Computed values

DFT-PBEsol predicts that La2Hf2O7 pyrochlore has a ρ_calc of 8.130 g/cm³, a mean NN distance of 2.142 Å, a unit cell dimension a of 10.69 Å and a Hf-site bond length averaged over the 6 nearest neighbours of 2.077 Å. In experiments on it, the density is 7.84 g/cm³ (pyrochlore) and a = 10.78 Å (pyrochlore).
vdW-DF-cx gives B2 Ta1 Ti1 [R-3m] (remark: doubtful: it includes the strain energy of another functional's geometry) a heat of formation of -0.62 eV per atom.
DFT (LDA) gives Ga2 Se2 Te1 [R3m] an electronic DOS in a window of about ±0.2 eV centered on the Fermi energy of 0.290 states/eV per atom.
optB88-vdW predicts that ordered Sr0.5Ca0.5MgH4 [P-3m1] (remark: doubtful) has a hole conductivity effective mass (directional harmonic mean) of 1.716 m0.
PBE+D3(BJ) predicts that antifluorite Rb2S (P = 1 GPa) has a cell volume per atom of 36.2 Å3/atom. When Rb2S (Fm-3m) at ambient pressure is measured, the volume is 37.31 Å³/atom (diffraction).
DFT-PBEsol predicts that ordered Ga0.5Al0.5N [P3m1] (biaxial ε∥ = -1.5%, (0001) plane) has a unit cell dimension a of 3.099 Å, a c-axis length of 5.134 Å, a ρ_calc of 4.850 g/cm³, a mean NN distance of 1.896 Å, a d_min(Ga–first shell) of 1.917 Å and a maximum distance from Ga to its first-shell neighbors of 1.954 Å.
DFT-PBEsol gives Al1 As3 Ga2 [Imm2] (biaxial ε∥ = -1.6%, (001) plane) a cell volume per atom of 22.6 Å3/atom.
DFT-PBE predicts that Heusler Ni2MnGe [Fm-3m] has a min. optical phonon freq. at Γ (imag. as negative) of 131.2 cm-1.